Simulation summary

With SevenNet-l3i5 (machine-learned potential), we obtain for HgZnTe2 in P3m1 (remark: without LO-TO splitting) a highest optical phonon frequency at Γ of 149 1/cm.
In the lab, InSb (F-43m) shows a shear modulus of 22.1 GPa (isotropic average of measured elastic constants), a Young's modulus of 61.9 GPa (zincblende, isotropic polycrystal average), a C11 of 67.2 GPa (single crystal, 298 K, adiabatic), a C12 of 36.5 GPa (300 K), a C44 of 30.2 GPa (ZnS type, single crystal, adiabatic) and a Poisson's ratio of 0.298 (isotropic average of measured elastic constants). With PET-OMAD-S (machine-learned potential), we obtain for InSb a shear modulus (VRH average) of 23.43 GPa, a polycrystalline Young's modulus (Hill) of 60.56 GPa, an elastic stiffness coefficient c11 of 69.50 GPa, an elastic stiffness coefficient c12 of 38.18 GPa, an elastic stiffness coefficient c44 of 30.70 GPa and a VRH Poisson's ratio of 0.292.
With DFT (LDA), we obtain for Mo₃ReS₅Se₃ in #156 a density of electronic states g(E) within roughly 0.4 eV on either side of the Fermi level of 0.255 states/eV per atom and a maximum local spin moment of 0.000 Bohr magnetons.
Calculations on CaMgCuO₃ in #44 (pressure: 12 GPa) with DFT-PBEsol yield a longest Cu bond length in the first coordination shell of 1.927 Å and a ΔV/V of -7.823 %.